[PW91] chromium gallium carbide MAX phase, ε_[1-100] = +3%, uniaxial: calculated VBM–CBM gap = 0.00 eV [experiment: unstrained Cr2GaC (Cr2AlC type, P63/mmc): band gap 0 eV (a metal, no gap)]
[DFT (PBE)] NiAs-type titanium monoantimonide [P63/mmc, no. 194], P63/mmc before relaxation: formation energy = -0.47 eV/atom [experiment: formation enthalpy -140.6 kJ/mol (combustion calorimetry)]
[DFT-LDA] Au5Sr [P6/mmm, no. 191], ε_[0001] = -1.5%, uniaxial: lowest q = 0 optical phonon frequency ν_opt (minus sign if imaginary) = 37.87 cm-1
[HSE06@PBE] wurtzite BeTe [P63mc], -0.75% uniaxial strain along [11-20]: calculated direct gap E_g,dir = 3.556 eV [experiment: unstrained BeTe (zinc blende, F-43m): smallest direct gap 4.1 eV (300 K, optical reflection)]
[MACE-MPA-0+D3(BJ) (machine-learned potential)] TaNbP2 [Imm2]: formation energy = -1.03 eV/atom
[DFT (PBE)] Al8C3Si3 [Cm], -1% biaxial strain in the (001) plane: length of lattice vector a = 18.71 Å, lattice parameter b = 3.125 Å, c-axis length = 7.565 Å, ρ_calc = 2.537 g/cm³, average nearest-neighbor distance = 2.144 Å, distance from carbon to the closest atom in its first coordination shell = 1.963 Å
[DFT (PBEsol)] ZnCd2Te3 [Imm2, no. 44], ε_[001] = -0.75%, uniaxial: lowest q = 0 optical phonon frequency ν_opt (minus sign if imaginary) = 36.25 cm-1
[PET-OMat-S (machine-learned potential)] Ni2CoB3 [Amm2, no. 38]: compression modulus = 270 GPa
[HSEsol] PbCs4Cl6 [R-3c, no. 167], biaxial ε_∥ = -1.6%, (11-20) plane: calculated direct gap E_g,dir = 5.164 eV [experiment: unstrained PbCs4Cl6 (R-3c): optical gap 4.37 eV (optical absorption)]
[PBE+D3(BJ)] WAu2S4 [P-42m, no. 111], ε_[110] = -3%, uniaxial: strain energy = 3.080 meV per atom, axial stress under uniaxial loading (tensile positive) = -1.313 GPa
[DFT (PBEsol)] Ba2PbSn3O9 [P4/mmm] (remark: doubtful): direction-averaged hole mass m_h (harmonic mean) = 1.631 mₑ
[hybrid DFT (HSE06)] Ta2O5 [Pmmn], +0.75% biaxial strain in the (001) plane: calculated VBM–CBM gap = 3.63 eV [experiment: Ta2O5 (phase not stated): band gap 4.0 eV (n-type)]